Simulation summary

DFT (PBEsol) gives trigonal LiLuS2 in P-3m1 a static relative permittivity of 18.7.
SCAN+rVV10 gives In6P5As in P-4m2 an electron effective mass m* of 0.06 m0.
PET-OMat-S (machine-learned potential) gives tetragonal Ti2Mo2Pt in I4/mmm a Hill shear modulus of 80.08 GPa, a modulus of elasticity (Hill average) of 211.1 GPa, a C11 of 296.9 GPa, a C12 of 156.8 GPa, a C13 of 132.2 GPa and a C33 of 304.1 GPa.
HSE06 hybrid DFT predicts that rhombohedral Ta2V3Ni in R-3m has a D(E) averaged from about 0.2 eV below to about 0.2 eV above E_F of 0.879 states/eV per atom.
DFT (PBEsol) predicts that trigonal Li3YSc2S3Te3 in P31m has a V/N of 24.0 A^3/atom.
HSE06 hybrid DFT gives Zr2CuGe in P4/mmm a computed E_gap of 0.00 eV.
DFT-LDA predicts that monoclinic Sn2Te2S in C2/m has a D(E) averaged from about 0.4 eV below to about 0.4 eV above E_F of 0.455 states/eV per atom and a largest normal-mode wavenumber at the simulation cell's Brillouin-zone center of 191.9 cm-1.
AM05 gives 1T-TiS2 in P-3m1 (uniaxial [11-20] strain of +2%) a D(E) averaged from about 0.2 eV below to about 0.2 eV above E_F of 0.156 states/eV per atom and an average band velocity magnitude at E_F of 2.551 10⁵ m/s.
vdW-DF3-opt2 predicts that rhombohedral Ag3AuSe2 in R32 has a formation energy of 0.02 eV/atom. Experimentally, Ag3AuSe2 (I4132) has a formation enthalpy of -77.17 kJ/mol (powder, 298.15 K, EMF of solid-state galvanic cells).
r2SCAN meta-GGA predicts that trigonal MgZn7O8 in P3m1 has a static relative permittivity of 8.5.
r2SCAN meta-GGA gives rhombohedral PdPtF6 in R-3 (+1% [0001] uniaxial strain, lateral dimensions fixed) an average nearest-neighbor distance ⟨d_NN⟩ of 1.989 Å and a maximum first-shell F–neighbour separation r_max of 2.110 Å.
LDA+SOC gives orthorhombic HfTi3C4 in Cmmm (lattice parameters set to NbTi3C4 values) a computed E_gap of 0.00 eV.
SevenNet-l3i5 (machine-learned potential) gives orthorhombic IrNi5 in Cmmm a formation energy of 0.01 eV/atom.
r2SCAN meta-GGA predicts that tetragonal Cs2Na2Mg4SbAs3 in I4mm has a V/N of 30.7 A^3/atom.
r2SCAN-L gives hexagonal SrPdSb in P-6m2 a formation energy of -0.95 eV/atom.
vdW-DF-C09 predicts that tetragonal BaMg2H6 in P4/mmm has an electron effective mass m* of 0.36 m0.
r2SCAN-L gives hexagonal NaTlSe2 in P-6m2 a V/N of 29.6 A^3/atom.
PET-MAD-S 1.6 (machine-learned potential) gives orthorhombic In2AsSb in Pmm2 a V/N of 31.5 A^3/atom.
r2SCAN meta-GGA gives NaIn2Cl3 in C2/m a largest normal-mode wavenumber at the simulation cell's Brillouin-zone center of 199.2 cm-1.
PET-MAD-S 1.6 (machine-learned potential) predicts that tetragonal RuPt3Cu2Al6 in I4mm has a V/N of 13.8 A^3/atom.
HSE06 hybrid DFT predicts that tetragonal BaZnIn3 in I-4m2 has a minimum optical phonon frequency ω_min at the Γ point (imaginary modes negative) of 33.03 cm-1.
r2SCAN+rVV10 predicts that monoclinic PbB2SO2F2 in Cm has an average distance from O to its 2 nearest neighbors of 1.437 Å.
r2SCAN meta-GGA predicts that RuAu in P4/nmm has a V/N of 15.6 A^3/atom.
r2SCAN meta-GGA gives Ta2Ni3Ir in R-3m (remark: doubtful: the average over energy may be far from the value at the Fermi level itself, and can even change the other way) a D(E) averaged from about 0.2 eV below to about 0.2 eV above E_F of 1.030 states/eV per atom.
r2SCAN meta-GGA gives Hg2Zn3S2Se3 in R3m a formation energy of -0.60 eV/atom.
r2SCAN meta-GGA gives tetragonal Bi2O2Te in I4/mmm (-0.8% (110) biaxial strain) a strain along the (110) plane normal of 0.485 %.
TASK predicts that rhombohedral CaAl4As4Se in R3m has a computed min. direct gap of 2.703 eV.
PET-OMAD-S+D3(BJ) (machine-learned potential) gives hexagonal BaMgPH in P63mc (-2% (0001) biaxial strain) a V/N of 21.0 A^3/atom.
TM gives orthorhombic NbWSbP in Imm2 a V/N of 17.5 A^3/atom.
DFT-LDA gives ZrRhPtAu in Pmmm a formation energy of -0.83 eV/atom.
r2SCAN meta-GGA gives monoclinic Al2Si2O7 in C2/m a V/N of 9.8 A^3/atom.
r2SCAN meta-GGA predicts that NiAs-type BaO in P63/mmc has a minimum optical phonon frequency ω_min at the Γ point (imaginary modes negative) of 79.17 cm-1.